Computed values

NiPt<sub>7</sub>Ge<sub>2</sub>Si<sub>6</sub> [Pm], +1.6% strain along [100], no Poisson relaxation | DFT-LDA (remark: doubtful) | energy relative to the unstrained cell 3.442 meV/atom
tetragonal VLaO<sub>4</sub>, +3% (100) biaxial strain, out-of-plane dimension fixed | PET-OMat-S (machine-learned potential) | energy relative to the unstrained cell 23.00 meV/atom | mean in-plane stress, positive in tension 7.210 GPa
TiMo2ReS8 [P3m1] | rev-vdW-DF2 | largest spin moment on one atom 0.438 μB
wurtzite AlAs [P63mc], on the lattice of GaAs | SevenNet-0 (machine-learned potential) (remark: without LO-TO splitting) | highest zone-center phonon 304 cm⁻¹; vs experiment: unstrained AlAs (zinc blende, F-43m): highest zone-centre phonon = 363 cm⁻¹ (Raman)
hexagonal close-packed Re | DFT (PBE) (remark: doubtful) | lowest optical phonon at the zone centre (negative if imaginary) 85.80 cm⁻¹
α-Bi<sub>2</sub>Mg<sub>3</sub> | HSE06 hybrid DFT | calculated band gap 0.17 eV; vs experiment: Bi2Mg3 (amorphous): band gap = 0.15 eV (film)
ScGaO3 [P63/mmc], -1.2% biaxial strain in the (11-20) plane | rev-vdW-DF2 | calculated smallest direct gap 3.179 eV
Sc<sub>2</sub>RhLi [Fm-3m] | PET-OMAD-S (machine-learned potential) | formation energy -0.54 eV per atom
SnCSi2O8 [C2], at 6 GPa | PBE0@PBE | calculated smallest direct gap 5.628 eV
InS [P-6m2] | PBE0@PBE | calculated band gap 2.15 eV; vs experiment: InS (Pnnm): band gap = 1.9 eV (single crystal, 300 K, optical measurements)
SiSn [Fm-3m] | DFT (PBEsol) (remark: doubtful) | density of states within about 0.2 eV of the Fermi level 0.516 states/eV per atom
Cs2AlGaS4 [C2], -1.2% biaxial strain in the (001) plane | r2SCAN meta-GGA | lattice constant a 7.429 Å | lattice constant b 12.22 Å | lattice constant c 5.853 Å | density 3.312 g/cm³ | mean distance to the nearest neighbour 2.608 Å | shortest distance from Al to its first shell of neighbours 2.256 Å
NiCoFe<sub>2</sub>B<sub>4</sub> [Pm], biaxial ε<sub>∥</sub> = -1%, (100) plane | DFT (PBEsol) | lattice constant a 3.975 Å | lattice constant b 2.956 Å | lattice constant c 5.155 Å | density 7.472 g/cm³ | mean distance to the nearest neighbour 1.944 Å | shortest distance from Co to its first shell of neighbours 2.071 Å
Ca<sub>2</sub>NF [R-3m] | DFT (PBE) | formation energy -2.05 eV per atom
PdCo<sub>2</sub> [P-3m1] | SCAN | volume 12.2 Å³ per atom
half-Heusler SnPtTi [F-43m], biaxial ε<sub>∥</sub> = -1.5%, (001) plane | DFT (PBE) | energy relative to the unstrained cell 5.872 meV/atom | mean in-plane stress, positive in tension -2.874 GPa
Cr<sub>2</sub>Ti<sub>3</sub>N<sub>5</sub> [C2/m], biaxial ε<sub>∥</sub> = -0.8%, (010) plane | DFT (PBEsol) | magnetic moment 0.38 μB per atom
NbTiCN [P4/mmm] | PET-OMAD-S (machine-learned potential) | shear modulus (Hill average) 155.6 GPa | Young's modulus (Hill average) 392.6 GPa | elastic constant C11 477.1 GPa | elastic constant C12 234.9 GPa | elastic constant C13 113.2 GPa | elastic constant C33 599.4 GPa; vs experiment: NbTiCN (alloy, Fm-3m): Young's modulus = 460 GPa (sound velocity)
L10 CoPt [P4/mmm] | DFT (PBEsol) | density of states within about 0.2 eV of the Fermi level 1.106 states/eV per atom | mean Fermi velocity 3.952 10⁵ m/s | spin polarisation near the Fermi level -61.50 % | largest spin moment on one atom 1.827 μB | energy relative to the CsCl type structure -192.4 meV/atom; vs experiment: ordered moment = 1.7 μB (for Co, on a powder)
AlCrTaC [P-3m1], at 20 GPa | DFT (PBEsol) | calculated band gap 0.00 eV
ordered AlAs<sub>0.5</sub>Sb<sub>0.5</sub> [P-4m2] | DFT (PBE) | electron effective mass 0.11 electron masses
Li<sub>6</sub>PBi [P-6m2], +1.5% (0001) biaxial strain, out-of-plane dimension fixed | DFT (PBE) | energy relative to the unstrained cell 2.230 meV/atom | mean in-plane stress, positive in tension 1.317 GPa
In4AlP2As3 [C2] | DFT (PBEsol) | lattice constant a 13.19 Å | lattice constant b 5.918 Å | lattice constant c 9.342 Å | density 4.965 g/cm³ | mean distance to the nearest neighbour 2.490 Å | β of the conventional cell 134.8 °
delta′-Al<sub>3</sub>Li, +1.5% strain along [111], no Poisson relaxation | CHGNet 0.3.0 (machine-learned potential) | lowest optical phonon at the zone centre (negative if imaginary) 135.6 cm⁻¹